Computed values

| Formula | Space group | Method | Volume [Å³/atom] | lab value |
|---|---|---|---|---|
| Ru$_{4}$TaHf$_{3}$ | P4/mmm, No. 123 | DFT-r2SCAN | 16.5 | - |
| AgLuBaTeS$_{2}$ | P2$_{1}$/m, No. 11 | r²SCAN+rVV10 | 25.9 | - |
| GeS | R3m | r²SCAN+rVV10 | 20.6 | GeS (Pnma): volume = 20.48 Å³/atom (diffraction) |
| Pd$_{6}$MnMg$_{3}$ | P2$_{1}$/m, No. 11 | DFT-r2SCAN | 15.4 | - |
| Hf$_{2}$ScSb | Cmcm, No. 63 | DFT-r2SCAN | 23.0 | - |
| scheelite ErLiF$_{4}$ | - | DFT-r2SCAN | 11.5 | - |
| YCoSi | P4/nmm | DFT-r2SCAN | 17.5 | - |
| CaSiN$_{2}$ | Pbca, No. 61 | DFT-r2SCAN | 12.1 | volume = 12.11 Å³/atom (150 K, diffraction) |
| GaRh | P2$_{1}$3, No. 198 | DFT-r2SCAN | 14.0 | GaRh (Pm-3m): volume = 13.55 Å³/atom (diffraction) |
| Ni$_{2}$FeW | I4/mmm, No. 139 | DFT-r2SCAN | 11.9 | - |
| C$_{6}$H$_{8}$N$_{3}$O$_{9}$PPb | P$\bar{1}$, No. 2 | r²SCAN+rVV10 | 10.6 | volume = 11.02 Å³/atom (213 K, diffraction) |
| C4H10NO5P | P-1 | r²SCAN+rVV10 | 8.6 | volume = 9.61 Å³/atom (293 K, diffraction) |
| Bi$_{4}$La$_{8}$SbTe$_{3}$ | R$\bar{3}$m, No. 166 | r²SCAN+rVV10 | 35.2 | - |
| Co$_{3}$YC | Pm$\bar{3}$m, No. 221 | DFT-r2SCAN | 12.4 | - |
| Cu2NiPS4 | I-4 | DFT-r2SCAN | 16.9 | - |
| CuYBN | P4/nmm, No. 129 | DFT-r2SCAN | 11.8 | - |
| Sr3B6O11(OH)2 | P-1 | DFT-r2SCAN | 10.4 | volume = 10.44 Å³/atom (298 K, diffraction) |
| Bi$_{2}$AgZr$_{6}$ | P$\bar{6}$2m, No. 189 | DFT-r2SCAN | 23.1 | - |
| BaZrSi2O7 | C2 | DFT-r2SCAN | 13.5 | - |
| SrLa2As3 | P-3m1 | r²SCAN+rVV10 | 30.1 | - |
| NiCdNa$_{2}$Cl$_{6}$ | R3, No. 146 | r²SCAN+U | 22.6 | - |
| Cs2RbAg3Sb2 | R-3m | r²SCAN+rVV10 | 35.6 | - |
| WAl3 | C2/m | DFT-r2SCAN | 15.0 | - |
| MgCuSrF$_{6}$ | C2/c, No. 15 | r²SCAN+U | 13.8 | - |
| Cr$_{2}$In$_{2}$F$_{7}$ | Cmmm, No. 65 | r²SCAN+U | 14.0 | - |
| BaPt2S3 | P41212 | DFT-r2SCAN | 22.7 | - |
| MgPd14Al | P4/mmm | DFT-r2SCAN | 14.8 | - |
| ordered CaSn$_{0.5}$Ge$_{0.5}$ | Amm2, No. 38 | DFT-r2SCAN | 27.5 | - |
| LaAsO3 | P21/c | DFT-r2SCAN | 15.2 | - |
| GdLiRb$_{2}$Br$_{6}$ | Fm$\bar{3}$m, No. 225 | r²SCAN+rVV10 | 32.4 | - |
| ZnHgSrF$_{6}$ | P$\bar{3}$1c, No. 163 | DFT-r2SCAN | 15.7 | - |
| Rb2KHTe | P4/mmm | r²SCAN+rVV10 | 32.7 | - |